Simulation summary

Experimentally, Al2SiO5 (Pnnm) has a formation enthalpy of -2592 kJ/mol (andalusite, 298.15 K). When andalusite (Al2SiO5) is calculated with DFT-r2SCAN, the formation enthalpy is -3.21 eV per atom.
We ran DFT-r2SCAN on Ca2ZnAs2 in Pm and found that its density is 4.22 g/cm³, its energy above the convex hull of competing phases is 27 meV atom⁻¹ and its E_coh is 3.41 eV per atom.
We ran DFT-r2SCAN on LaRuB4 in Pbam and found that its density is 7.03 g/cm³, its energy above the convex hull of competing phases is 95 meV atom⁻¹, its E_coh is 6.35 eV per atom and its DOS at E_F is 0.12 per eV per atom.
When Ho3Tm2S6 in C2/m is calculated with DFT-r2SCAN, the formation enthalpy is -2.35 eV per atom.
We ran DFT-r2SCAN on Mg8TiSn7N16 in R-3m and found that its V/N is 11.0 Å³/atom.
When a (10-1)-oriented surface of (NO)F·4HF in Cc is calculated with r2SCAN+rVV10, the γ_surf is 0.25 J/m2.
We ran DFT-r2SCAN on Cu2InAlSe4 in I-4 and found that its phononic thermal conductivity κ_ph parallel to the crystallographic a axis at 300 K from the BTE at the r2SCAN level is 5.07 W/(m·K), its κ_lat,b (300 K, BTE, r2SCAN) is 5.07 W/(m·K), its c-axis phonon thermal conductivity κ_ph at T = 300 K (Boltzmann transport equation, r²SCAN meta-GGA) is 5.28 W/(m·K), its phonon mean free path at which the normalized cumulative κ_L reaches 0.5 (BTE with r2SCAN, T = 300 K) is 170.4 nm, its κ_L (avg., isotopically pure, 300 K, r2SCAN-BTE) is 5.17 W/(m·K) and its Γ_4ph/Γ_total of heat-carrying phonons at 300 K (r2SCAN, BTE) is 15.3 %.
We ran DFT-HSE06 on ZrSn2Se4 in Pbam and found that its computed band-gap energy is 1.01 eV.
When Mg2AlSiB4 in P-6m2 is calculated with r2SCAN, from the optical spectrum, the free-carrier plasma energy is 6.50 eV.
We ran DFT-r2SCAN on Pd5Cu2In2 in Cmmm (spin-orbit: if heavy) and found that its minimum over directions of the phonon-limited resistivity ρ at 300 K (r2SCAN, with SOC correction if any) is 6.83 μΩ-cm, its r2SCAN electrical resistivity anisotropy ratio (max/min, including any SOC correction) is 1.35, its ρ_ph(77 K) from Ziman's formula (r2SCAN, with any SOC correction) is 1.40 μΩ-cm, its (1/ρ)(dρ/dT) of the phonon-limited resistivity at 300 K in r2SCAN with any SOC correction is 0.351 % per K, its Drude transport lifetime τ_tr at T = 300 K is 28.9 fs and its plasma energy ħω_p (r2SCAN) is 4.74 eV.
When ordered Mg2.5Zn0.5Ga in I4/mcm is calculated with DFT-r2SCAN, the density is 3.50 g/cm³, the energy above the convex hull of competing phases is 48 meV atom⁻¹, the E_coh is 2.07 eV per atom and the DOS at E_F is 0.35 per eV per atom.
We ran r2SCANh on Rb3NaLuTaO6 in C2 and found that its net magnetic moment μ is 0.00 μB per atom.
When NaGeB3 in Pnnm is calculated with DFT-r2SCAN, the V/N is 12.3 Å³/atom.
We ran vdW-DF-cx on Mg8GeSb in P4mm and found that its V/N is 23.8 Å³/atom.
When BaCa8Pd in P-31m is calculated with r2SCAN, from the optical spectrum, the free-carrier plasma energy is 2.46 eV.
When ReO3-type CaHfF6 is calculated with DFT-r2SCAN, the net magnetic moment μ is 0.00 μB per atom.
When CuHg2AlTe4 in I-42m (temperature: 300) is calculated with DFT-r2SCAN, the κ_L along the highest-κ direction at 300 K (r2SCAN, BTE) is 1.77 W/(m·K), the κ_L (avg., isotopically pure, 300 K, r2SCAN-BTE) is 1.54 W/(m·K), the Γ_4ph/Γ_total of heat-carrying phonons at 300 K (r2SCAN, BTE) is 25.3 %, the phonon mean free path at which the normalized cumulative κ_L reaches 0.5 (BTE with r2SCAN, T = 300 K) is 32.7 nm, the phononic thermal conductivity κ_ph parallel to the crystallographic a axis at 300 K from the BTE at the r2SCAN level is 1.77 W/(m·K) and the κ_lat,b (300 K, BTE, r2SCAN) is 1.77 W/(m·K).
When Bi2Ti2O7 in Ima2 is calculated with r2SCAN+U, the shear modulus G is 30 GPa and the E is 84 GPa.
We ran DFT-r2SCAN on a (111)-oriented surface of Ni5Si3 in C2/c (spin polarisation off) and found that its γ_surf is 2.00 J/m2.
When DyCuSi in P63/mmc is calculated with DFT-r2SCAN, the bulk modulus B is 103 GPa.
We ran r2SCAN+U on Cu6SnO8 in Fm-3m (temperature: 300, grain: 50) (remark: without scattering by spins) and found that its largest eigenvalue of κ_lat (r2SCAN+U, phonon BTE, T = 300 K) is 12.66 W/(m·K), its r2SCAN+U BTE mean phonon thermal conductivity at 300 K neglecting phonon-isotope scattering is 12.98 W/(m·K), its r2SCAN+U phonon thermal conductivity in the a direction at 300 K from Boltzmann transport theory is 12.66 W/(m·K), its lattice thermal conductivity along the b axis at 300 K (BTE, r2SCAN+U) is 12.66 W/(m·K) and its κ_ph ∥ c (300 K, BTE, r2SCAN with Hubbard U) is 12.66 W/(m·K).
Experiment gives GaN (P63mc) a shear modulus of 123 GPa (isotropic average of measured elastic constants) and a Young's modulus of 294 GPa. We ran DFT-r2SCAN on GaN in P42/mnm and found that its shear modulus G is 94 GPa and its E is 241 GPa.
When RbNi2CoO6 in C2/m is calculated with r2SCAN+U, the V/N is 13.5 Å³/atom.
When Cs2Sc(HPO3)2F in P-3m1 is calculated with r2SCAN, of the electrons alone, at long wavelengths, the n_max − n_min is 0.047 and the optical index n is 1.603.